First-principles data

HSE06 run on TlBi2Cl7 (P-1), neutral Tl vacancy, 40-atom cell finished: calculated largest eigenvalue gap in the neighborhood of the Fermi level = 2.507 eV, calculated energy of the lowest unoccupied state relative to the highest occupied state = 1.046 eV, cell spin magnetic moment = 1 Bohr magnetons, largest local magnetic moment (spin contribution) = 0.305 Bohr magnetons
PBEsol run on Sr₃GeO₅ (P4̄3m), neutral O self-interstitial (Oᵢ), periodic cell with 36 atoms finished: calculated largest eigenvalue gap in the neighborhood of the Fermi level = 2.412 eV, calculated energy of the lowest unoccupied state relative to the highest occupied state = 2.412 eV
HISS run on Ba₂BiNbO₆ (I4/m) finished: calculated largest eigenvalue gap in the neighborhood of the Fermi level = 3.794 eV, calculated energy of the lowest unoccupied state relative to the highest occupied state = 3.794 eV; vs experiment: Ba2BiNbO6 (double perovskite, R-3): band gap 2.8 eV (film, 300 K, UV-vis-NIR absorption)
HSE06 run on K₄IrO₄ (C2/m), F substitutional on O (FO), on 1 of 16 sublattice sites (remark: doubtful) finished: calculated largest eigenvalue gap in the neighborhood of the Fermi level = 1.946 eV, calculated energy of the lowest unoccupied state relative to the highest occupied state = 1.946 eV, cell spin magnetic moment = 11 Bohr magnetons
r²SCAN run on Sc₄C₃ (I4̄3d), W substitutional on Sc (WSc), on 1 of 16 sublattice sites finished: calculated largest eigenvalue gap in the neighborhood of the Fermi level = 0.295 eV, calculated energy of the lowest unoccupied state relative to the highest occupied state = 0.000 eV
PBEsol run on SrMg₂WN₄ (Pmn2₁), neutral vacancy on the N sublattice (VN) (3-fold site), periodic cell with 32 atoms (remark: doubtful: a label or description may not fit the structure that was computed) finished: calculated largest eigenvalue gap in the neighborhood of the Fermi level = 1.619 eV, calculated energy of the lowest unoccupied state relative to the highest occupied state = 0.181 eV
B3PW91 run on LiLuS₂ (R3̄m), neutral interstitial O (Oᵢ), periodic cell with 28 atoms finished: calculated largest eigenvalue gap in the neighborhood of the Fermi level = 3.443 eV, calculated energy of the lowest unoccupied state relative to the highest occupied state = 3.443 eV
HSE06+D3(BJ) run on Mo4S5SeTe2 (Pm), neutral Li interstitial, 24-atom cell finished: calculated largest eigenvalue gap in the neighborhood of the Fermi level = 0.900 eV, calculated energy of the lowest unoccupied state relative to the highest occupied state = 0.000 eV
GW (G₀W₀@r²SCAN) run on quartz-type germanium(IV) oxide, Pt substitutional on Ge (PtGe), on 1 of 9 sublattice sites finished: calculated largest eigenvalue gap in the neighborhood of the Fermi level = 2.861 eV, calculated energy of the lowest unoccupied state relative to the highest occupied state = 2.861 eV; vs experiment: undoped GeO2 (hexagonal, quartz type, P3121): band gap 6.6 eV
vdW-DF-C09 run on Bi₂Si₃O₉ (P6₃/m), Se substitutional on Bi (SeBi), on 1 of 4 sublattice sites finished: calculated largest eigenvalue gap in the neighborhood of the Fermi level = 2.911 eV, calculated energy of the lowest unoccupied state relative to the highest occupied state = 0.000 eV
r²SCAN run on sodium tetrahydridoborate (P4₂/nmc) finished: calculated largest eigenvalue gap in the neighborhood of the Fermi level = 6.803 eV, calculated energy of the lowest unoccupied state relative to the highest occupied state = 6.803 eV
HISS run on EuBrI (Pnma) finished: calculated largest eigenvalue gap in the neighborhood of the Fermi level = 3.574 eV, calculated energy of the lowest unoccupied state relative to the highest occupied state = 3.574 eV, largest local magnetic moment (spin contribution) = 6.966 Bohr magnetons
rMS-RPBEl run on MgZn₇Se₂Te₆ (Cm) finished: calculated largest eigenvalue gap in the neighborhood of the Fermi level = 1.378 eV, calculated energy of the lowest unoccupied state relative to the highest occupied state = 1.378 eV
HISS run on BaSrTl₂I₆ (R3), Te substitutional on I (TeI) (site 1 of 2), Te doping level: 8.33% finished: calculated largest eigenvalue gap in the neighborhood of the Fermi level = 2.720 eV, calculated energy of the lowest unoccupied state relative to the highest occupied state = 1.203 eV, cell spin magnetic moment = 1 Bohr magnetons, largest local magnetic moment (spin contribution) = 0.545 Bohr magnetons
HISS run on VPt₃S₂Se₆, nanosheet finished: calculated largest eigenvalue gap in the neighborhood of the Fermi level = 1.458 eV, calculated energy of the lowest unoccupied state relative to the highest occupied state = 1.458 eV, largest local magnetic moment (spin contribution) = 1.304 Bohr magnetons
r²SCAN+D3(BJ) run on CdHg₂Zn₃S₆ (P3m1), neutral vacancy on the Hg sublattice (VHg) (site 1 of 2), periodic cell with 48 atoms finished: calculated largest eigenvalue gap in the neighborhood of the Fermi level = 1.212 eV, calculated energy of the lowest unoccupied state relative to the highest occupied state = 0.000 eV
MS-PBEl run on K₂NaRhH₆ (P3̄m1), neutral K self-interstitial (Kᵢ), periodic cell with 30 atoms finished: calculated largest eigenvalue gap in the neighborhood of the Fermi level = 3.243 eV, calculated energy of the lowest unoccupied state relative to the highest occupied state = 0.000 eV
DD-r²SCANH run on lead zirconate titanate 50/50 (R3m), In substitutional on Pb (InPb) (site 2 of 2), on 1 of 8 sublattice sites (remark: doubtful) finished: calculated largest eigenvalue gap in the neighborhood of the Fermi level = 1.805 eV
HSE06 run on SrAg₂SnS₃Se (P1), neutral S self-interstitial (Sᵢ), periodic cell with 32 atoms finished: calculated largest eigenvalue gap in the neighborhood of the Fermi level = 1.248 eV, calculated energy of the lowest unoccupied state relative to the highest occupied state = 1.248 eV
PBEsol run on LiMnPO4 (Cmcm), Al substituting for Mn, 1 in 4 (remark: not the ground state) finished: calculated largest eigenvalue gap in the neighborhood of the Fermi level = 0.613 eV, calculated energy of the lowest unoccupied state relative to the highest occupied state = 0.236 eV
N12-SX run on H₄MnPO₅F (P1̄) finished: calculated largest eigenvalue gap in the neighborhood of the Fermi level = 4.661 eV, calculated energy of the lowest unoccupied state relative to the highest occupied state = 4.661 eV, largest local magnetic moment (spin contribution) = 4.568 Bohr magnetons
PBEsol run on γ-H₂CdO₂, Ag substitutional on Cd (AgCd), on 1 of 6 sublattice sites finished: calculated largest eigenvalue gap in the neighborhood of the Fermi level = 0.405 eV, calculated energy of the lowest unoccupied state relative to the highest occupied state = 0.315 eV; vs experiment: H2CdO2 (P-3m1): band gap 4.45 eV (nanostructure, 40 nm, optical absorption)
GW (G₀W₀@r²SCAN) run on CaSb2O4 (C2/m) finished: calculated largest eigenvalue gap in the neighborhood of the Fermi level = 4.158 eV, calculated energy of the lowest unoccupied state relative to the highest occupied state = 4.158 eV
HSE06 run on molybdenum(III) iodide (Pmmn), neutral Mo-on-I antisite defect (MoI) (site 2 of 4), periodic cell with 32 atoms finished: calculated largest eigenvalue gap in the neighborhood of the Fermi level = 1.494 eV, calculated energy of the lowest unoccupied state relative to the highest occupied state = 1.494 eV, cell spin magnetic moment = 1 Bohr magnetons, largest local magnetic moment (spin contribution) = 2.335 Bohr magnetons
HSE06 run on RbCuMnTe2 (Imm2), neutral Mn vacancy, 30-atom cell finished: calculated largest eigenvalue gap in the neighborhood of the Fermi level = 1.712 eV, calculated energy of the lowest unoccupied state relative to the highest occupied state = 0.000 eV, cell spin magnetic moment = 3 Bohr magnetons, largest local magnetic moment (spin contribution) = 4.364 Bohr magnetons
r²SCAN+D4 run on potassium tetrafluoroargentate (I4/mcm) (remark: doubtful) finished: calculated largest eigenvalue gap in the neighborhood of the Fermi level = 4.403 eV
r²SCAN run on MgAl₂Se₄ (I4̄), I substitutional on Se (ISe), on 1 of 20 sublattice sites finished: calculated largest eigenvalue gap in the neighborhood of the Fermi level = 3.177 eV, calculated energy of the lowest unoccupied state relative to the highest occupied state = 0.000 eV
HSE06 run on 6H-SiC (P63mc), Mn substituting for Si (site 3 of 3), 1 in 24 finished: calculated largest eigenvalue gap in the neighborhood of the Fermi level = 0.469 eV, cell spin magnetic moment = 3 Bohr magnetons, largest local magnetic moment (spin contribution) = 2.998 Bohr magnetons; vs experiment: undoped SiC (6H, P63mc): band gap 3.0 eV (300 K)
evGW0@r²SCAN run on Na2CoSnO4 (P2/m) finished: calculated largest eigenvalue gap in the neighborhood of the Fermi level = 2.494 eV, calculated energy of the lowest unoccupied state relative to the highest occupied state = 2.494 eV
HSE06 run on TlGaO₂ (C2/m), Ge substitutional on Ga (GeGa), on 1 of 6 sublattice sites finished: calculated largest eigenvalue gap in the neighborhood of the Fermi level = 1.811 eV, calculated energy of the lowest unoccupied state relative to the highest occupied state = 0.000 eV
evGW@r²SCAN run on sodium orthotitanate (P1̄) finished: calculated largest eigenvalue gap in the neighborhood of the Fermi level = 6.135 eV, calculated energy of the lowest unoccupied state relative to the highest occupied state = 6.135 eV
HSE06 run on CuSbSe (Pnma) finished: calculated largest eigenvalue gap in the neighborhood of the Fermi level = 0.564 eV, calculated energy of the lowest unoccupied state relative to the highest occupied state = 0.564 eV